First-principles data

beta-tridymite SiO2 [P63/mmc], -0.8% biaxial strain in the (10-10) plane by PET-MAD-S 1.6 (machine-learned potential) => strain-induced change in total energy 1.534 meV per atom, average in-plane stress (tensile positive) -1.823 GPa
SrTiO3 [P4/mbm] by MACE-MPA-0 (machine-learned potential) => E_form -3.30 eV atom⁻¹ [experiment: SrTiO3 (Pm-3m): formation enthalpy = -398.9 kcal/mol, or -3.46 eV/atom]
CaHf2O5 [Cmcm], +1.5% biaxial strain in the (001) plane, other dimensions held by DFT (LDA) => calculated Eg^dir 4.561 eV
TaNb2P3 [P-3m1] by PET-OMAD-S (machine-learned potential) => bulk modulus K 182 GPa
In2AlGaSe6 [R3] by DFT (PBEsol) => E_form -0.53 eV atom⁻¹
Cd3S2Se [P-3m1] by MACE-MPA-0+D3(BJ) (machine-learned potential) => E_form -0.59 eV atom⁻¹
GeSb2Se2Te2, sheet by rev-vdW-DF2 => calculated Eg^dir 0.565 eV
Ga2PAs [P-4m2] by DFT (PBEsol) => V/N 21.3 A^3/atom
PdNb2S3Se3, 2D sheet, +4.8% biaxial strain in its plane by DFT (PBEsol) (remark: doubtful) => work function φ 5.54 eV
GeSi2N4 [R3m], +1.2% biaxial strain in the (11-20) plane by HSE06@PBE => calculated Eg^dir 3.898 eV
Rb2PtF6 [P-3m1] by vdW-DF-C09 (remark: doubtful: it includes the strain energy of another functional's geometry) => E_form -2.38 eV atom⁻¹
EuTlSSe [R3m], on the lattice of YbTlSSe by revPBE => calculated electronic band gap 0.00 eV
In2AlN3 [P-3m1] by DFT (PBEsol) => unit cell dimension a 3.147 angstrom, unit-cell edge length c 15.59 angstrom, D_calc 7.416 g/cc, average nearest-neighbour interatomic distance 2.215 angstrom, shortest bond length from N to its first coordination sphere 2.120 angstrom, first-shell N bond distance (max.) 2.311 angstrom
In5AlSb6 [P-4m2], at 6 GPa by DFT (PBEsol) => hole eff. mass (directional harmonic avg.) 0.082 m0
NiSe [P42/mmc], +1.5% uniaxial strain along [001] by DFT (r2SCAN) (remark: without LO-TO splitting) => highest-frequency Γ mode without LO–TO splitting 312 cm^-1
In2Ga6Se5S3 [P3m1], -2.25% biaxial strain in the (0001) plane, other dimensions held by HSE06@PBE => calculated electronic band gap 1.77 eV
Mg3ZnS4 [C2/m], +1.2% biaxial strain in the (010) plane by DFT (LDA) => electron effective mass 0.31 m0
B2 CoFe, at 5 GPa by DFT (PBE) => calculated electronic band gap 0.00 eV [experiment: CoFe (phase not stated) at ambient pressure: band gap = 0 eV (metallic, no gap)]
Rb2TaNbO6 [P4/mmm] by DFT (PBE) => V/N 13.5 A^3/atom
cinnabar HgTe, +1% biaxial strain in the (0001) plane by DFT (PBEsol) (remark: without LO-TO splitting) => highest-frequency Γ mode without LO–TO splitting 169 cm^-1 [experiment: HgTe (zinc blende, F-43m): highest zone-centre phonon = 116 cm⁻¹ (film, 1.5 K, resonant Raman scattering)]
Na4I3Cl [Pm-3m] by PET-MAD-S 1.6+D3(BJ) (machine-learned potential) => longitudinal sound velocity vl (polycrystalline) 3.303 km/s, aggregate shear-wave velocity VS 1.938 km/s, Debye temperature (elastic) 206.3 K
CoCuAl3 [I4mm] by DFT (r2SCAN) => DOS near EF (about ±0.2 eV) 0.367 states/eV per atom
La3NbO7 [Cmcm], -1.5% uniaxial strain along [100] by MACE-MPA-0 (machine-learned potential) => strain-induced change in total energy 1.931 meV per atom, tension-positive uniaxial stress -2.668 GPa
AlN [P-6m2] by rev-vdW-DF2 => Hill shear modulus 49.91 GPa, VRH Young's modulus 129.1 GPa, stiffness matrix element C11 405.6 GPa, stiffness matrix element C12 276.9 GPa, stiffness matrix element C13 32.22 GPa [experiment: AlN (P63mc): shear modulus = 137 GPa (ceramic, 298 K, hot-pressed), Young's modulus = 345 GPa (bulk value)]
Ge2ZrSnO6 [R3m], +1% biaxial strain in the (10-10) plane by DFT (PBEsol) (remark: doubtful) => hole eff. mass (directional harmonic avg.) 2.011 m0
Mg23Eu6C [Fm-3m] by PBE+U => total magnetic moment per atom 1.46 μB/atom
Mg2AsO5 [Pnnm], -1% uniaxial strain along [010] by SevenNet-0 (machine-learned potential) => strain-induced change in total energy 0.320 meV per atom, tension-positive uniaxial stress -0.747 GPa
ZnO, +1.5% uniaxial strain along [0001] by DFT (LDA) => V/N 11.3 A^3/atom [experiment: unstrained ZnO (P63mc): volume = 11.90 Å³/atom (298 K, diffraction)]
Hf4SeS3Te4, 2D sheet, +2% biaxial strain in its plane by DFT (PBEsol) (remark: doubtful) => DOS near EF (about ±0.2 eV) 0.139 states/eV per atom
Co4GeSi3 [P21], +1.2% uniaxial strain along [010] by DFT (LDA) => DOS near EF (about ±0.4 eV) 0.597 states/eV per atom
lanarkite (Pb2SO5) by r²SCAN+rVV10 => electron effective mass 0.59 m0
Fe2Pt2PdNi [Cm], +2.4% uniaxial strain along [100] by DFT (LDA) => DOS near EF (about ±0.2 eV) 0.960 states/eV per atom, spin polarization near the Fermi level -43.20 %, highest spin moment of any atom 2.785 Bohr magnetons, strain-induced change in total energy 5.196 meV per atom, tension-positive uniaxial stress 5.413 GPa